In3PAsBi in Pm, +1.6% biaxial strain in the (001) plane
functional: SevenNet-0 (machine-learned potential)
strain energy Es: 2.789 meV/atom
avg. in-plane stress (+ = tension): 0.881 GPa

o-HfO2 in Pca2_1, No. 29
functional: PBEsol
computed energy gap: 4.40 eV
measured: HfO2 (phase not stated): band gap = 6.0 eV (gate oxide)

L10 NiCu
functional: revPBE
ΔEf: 0.07 eV atom⁻¹

In2S3 in R-3c
functional: LDA
remark: without LO-TO splitting
highest optical phonon frequency at Γ: 345 1/cm
measured: In2S3 (beta, I41/amd): highest zone-centre phonon = 368 cm⁻¹ (300 K, Raman)